DFT results

Formula  Space group  Case  Theory  Result  lab value
Ce₂Ni₅C₃  No. 127  Si_C (7-fold site), substituted fraction x = 1/12  PBEsol  cell parameter a 8.305 Å; length of lattice vector c 3.840 Å; mean distance between the dopant and the closest atom 1.729 Å; lattice volume change on a per-atom basis 2.602 %  -
AuSb₃Se₃  No. 11  Si_Sb (next to 2 Au and 3 Se), substituted fraction x = 1/12  r2SCAN  cell parameter a 8.094 Å; b lattice parameter 3.961 Å; length of lattice vector c 11.48 Å; average distance from the impurity site to the 5 nearest atoms 2.520 Å; lattice volume change on a per-atom basis -1.224 %  -
Mn5Si3-type Zr₅Si₃  No. 193  Ir_Zr (8-fold site), substituted fraction x = 1/20  r2SCAN  cell parameter a 7.945 Å; length of lattice vector c 5.534 Å; average distance from the impurity site to the 8 nearest atoms 2.737 Å; lattice volume change on a per-atom basis -1.968 %  -
Mg₂₃AuZn₄Ga₄  No. 1  -  PBEsol  cell parameter a 8.315 Å; b lattice parameter 9.659 Å; length of lattice vector c 9.668 Å  -
WMoP₂Sb₂  No. 8  Te_Sb (next to 1 Mo, 1 P and 2 W), 12.5% Te doping  r2SCAN  cell parameter a 12.04 Å; b lattice parameter 3.293 Å; length of lattice vector c 5.448 Å; average distance from the impurity site to the 4 nearest atoms 2.725 Å; lattice volume change on a per-atom basis 0.323 %  -
A15 Nb₃Al  No. 223  Rh_Nb, substituted fraction x = 1/24  r2SCAN  cell parameter a 5.164 Å; average distance from the impurity site to the 14 nearest atoms 2.990 Å; lattice volume change on a per-atom basis -1.065 %  -
B8 AlP  -  Sb_P, substituted fraction x = 1/18  r2SCAN  cell parameter a 3.623 Å; length of lattice vector c 5.749 Å; average distance from the impurity site to the 6 nearest atoms 2.720 Å; lattice volume change on a per-atom basis 2.548 %  -
Pt5Cu  Cmmm  -  r2SCAN  cell parameter a 3.884 Å; b lattice parameter 11.73 Å; length of lattice vector c 3.885 Å; density 19.49 g/cc; nearest-neighbor distance averaged over all atoms 2.719 Å; separation of the closest pair of atoms 2.704 Å  -
YPt2Ge  P63/mmc  -  r2SCAN  cell parameter a 4.341 Å; length of lattice vector c 9.126 Å  -
Zr₂TiSiO₈  No. 35  -  HSE06  cell parameter a 6.490 Å; b lattice parameter 6.544 Å; length of lattice vector c 6.097 Å  -
NbPdSi  Pnma  -  r2SCAN  cell parameter a 6.458 Å; b lattice parameter 3.755 Å; length of lattice vector c 7.451 Å  a = 6.43, b = 3.767, c = 7.444 Å (Guinier powder X-ray diffraction, on the paper's own axes)
RhBiSe  No. 198  -  r2SCAN  cell parameter a 6.340 Å; density 10.19 g/cc; nearest-neighbor distance averaged over all atoms 2.608 Å; separation of the closest pair of atoms 2.564 Å  a = 6.283 Å (pyrite type, 298 K, ordered), density 10.47 g/cm³ (pyrite type, 298 K, ordered, X-ray density)
WMo₂Ru₅  No. 42  -  r2SCAN  cell parameter a 5.521 Å; b lattice parameter 8.812 Å; length of lattice vector c 9.420 Å  -
Ni₃AgIn₂  No. 187  Zn_In (6-fold site), substituted fraction x = 1/12  r2SCAN  cell parameter a 5.110 Å; length of lattice vector c 4.355 Å; average distance from the impurity site to the 6 nearest atoms 2.494 Å; lattice volume change on a per-atom basis -1.010 %  -
La₂Au₄Ga₃Si  No. 115  -  r2SCAN  cell parameter a 4.465 Å; length of lattice vector c 10.32 Å  -
Li2RuSnO6  Pnn2  -  r2SCAN  cell parameter a 4.907 Å; b lattice parameter 5.190 Å; length of lattice vector c 8.445 Å; density 5.091 g/cc; nearest-neighbor distance averaged over all atoms 1.927 Å; separation of the closest pair of atoms 1.882 Å  -
La₂Ir₃CuP₄  No. 21  Ag_Ir (4-fold site), substituted fraction x = 1/9  r2SCAN  cell parameter a 6.039 Å; b lattice parameter 6.028 Å; length of lattice vector c 9.518 Å; average distance from the impurity site to the 4 nearest atoms 2.635 Å; lattice volume change on a per-atom basis 1.464 %  -
InAl3Sb4  I-42m  As substituting for Sb, 6.25% As  HSE06  cell parameter a 6.235 Å; length of lattice vector c 12.42 Å; average distance from the impurity site to the 4 nearest atoms 2.562 Å; lattice volume change on a per-atom basis -1.449 %  -
EuCrO4  I41/amd  -  PBEsol  cell parameter a 7.293 Å; length of lattice vector c 6.303 Å; density 5.310 g/cc; nearest-neighbor distance averaged over all atoms 1.788 Å; separation of the closest pair of atoms 1.667 Å  a = 7.223, c = 6.33 Å (diffraction)
Sc₃Pd₂  No. 148  -  r2SCAN  cell parameter a 8.229 Å; length of lattice vector c 15.36 Å  -
V₂O₃  No. 12  -  r2SCAN  cell parameter a 10.87 Å; b lattice parameter 2.740 Å; length of lattice vector c 6.810 Å; density 5.236 g/cc; nearest-neighbor distance averaged over all atoms 1.893 Å; interaxial angle β in the conventional cell 110.4 deg  V2O3 (corundum, R-3c): density 4.843 g/cm³
Ti2TaRuAl4  Pmm2  Sc substituting for Ta, 1 in 4  r2SCAN  cell parameter a 3.901 Å; b lattice parameter 3.981 Å; length of lattice vector c 8.087 Å; average distance from the impurity site to the 12 nearest atoms 2.856 Å; lattice volume change on a per-atom basis 0.749 %  -
Ga₅Al₃Sb₈  No. 8  -  r2SCAN  cell parameter a 15.07 Å; b lattice parameter 8.703 Å; length of lattice vector c 7.526 Å  -
Cd₅Se₃Te₂  No. 119  In_Cd (site 3 of 3), substituted fraction x = 1/15  r2SCAN  cell parameter a 4.486 Å; length of lattice vector c 31.45 Å; average distance from the impurity site to the 4 nearest atoms 2.816 Å; lattice volume change on a per-atom basis 1.093 %  -